First-principles data

Se3Sn2 [R-3m]
functional: r2SCAN+D3(BJ)
average volume per atom: 26 Å^3/atom

Heusler Fe2MnSi
functional: DFT (PBEsol)
average volume per atom: 11 Å^3/atom
experiment: volume = 10.92 Å³/atom (diffraction)